Calculated properties

Ga3AlSb4 (space group R3m) by PET-OMAD-S (machine-learned potential) => polycrystalline shear modulus in the Voigt-Reuss-Hill approximation 27.01 GPa, Hill-averaged Young's modulus 68.28 GPa, c11 89.49 GPa, c12 30.10 GPa, c13 24.63 GPa, c33 96.78 GPa
rock-salt zinc monoxide by revTPSS => calculated minimum direct band gap 2.166 eV [expt.: ZnO (wurtzite, P63mc): band gap 3.2 eV]
wurtzite boron monophosphide, uniaxial strain ∥ [0001]: +1% by RPBE => volume per atom 12.1 Å3/atom [expt.: unstrained BP (F-43m): volume 11.77 Å³/atom (diffraction)]
tetragonal In (indium metal) (space group I4/mmm), uniaxial strain ∥ [100]: -1.2% by PBEsol => volume per atom 25.6 Å3/atom [expt.: unstrained In (I4/mmm): volume 26.14 Å³/atom (diffraction)]
orthorhombic Li5Mg3 (space group Cmmm) by PET-OMAD-S (machine-learned potential) => formation enthalpy -0.04 eV atom⁻¹
NaN3 (space group R-3m) by GW (G0W0 from PBEsol) => calculated bandgap energy 7.53 eV
cubic NaAg2 (space group Fd-3m) by revPBE+D3(BJ) => volume per atom 19.9 Å3/atom [expt.: volume 20.72 Å³/atom (diffraction)]
L12 trinickel silicide, uniaxial strain ∥ [111]: +1.6% by r2SCAN => volume per atom 10.5 Å3/atom